Simulation summary

| Crystal | Symmetry | Case | experiment | Theory | Average volume per atom [Å³ per atom] |
|---|---|---|---|---|---|
| Cr₂IrSbO₈ | Cmmm | uniaxially strained by +1.5% along [001] | - | CHGNet 0.3.0 (machine-learned potential) | 11.1 |
| Ba2Ir2Al7Cd | P2/m | - | - | GGA-PBEsol | 21.4 |
| orthorhombic BaSiO₃ | - | - | - | CHGNet 0.3.0 (machine-learned potential) | 16.8 |
| Sn₄CuAuNi₂ | P-31m | - | - | r²SCAN | 18.7 |
| Co₃Ru₆Mo | P3m1 | (10-10) in-plane biaxial strain of +3% | - | r²SCAN | 13.5 |
| MgZn₂La₄ | R-3m | - | - | SG4 | 28.1 |
| InIr₃B | R-3m | - | - | MACE-MPA-0 (machine-learned potential) | 14.8 |
| MgGeZnSe₃ | P3m1 | under 0.5 GPa | - | GGA-PBEsol | 20.0 |
| Mo₅Ta₂ | C2/m | - | - | MACE-MPA-0 (machine-learned potential) | 16.3 |
| Np₂Te₅ | P4₂/nmc | uniaxially strained by +1% along [110] | - | GGA-PBEsol | 27.7 |
| Mg2Zn3Te2O3 | P1 | - | - | HSE | 17.4 |
| Ni₃Fe₄ | I4/mmm | - | - | GGA-PBEsol | 10.8 |
| NiMn | Cmmm | - | NiMn (P4/mmm): volume = 11.89 Å³/atom (diffraction) | MEAM (force field) | 11.7 |
| CuAu₂P | P4/mmm | - | - | GGA-PBEsol | 15.1 |
| Zn₂Li₂Sr₃Sb₄ | P-3m1 | - | - | GGA-PBEsol | 26.8 |
| Nb₅TaC₃Se₆ | Cm | - | - | r2SCAN+D3(BJ) | 17.3 |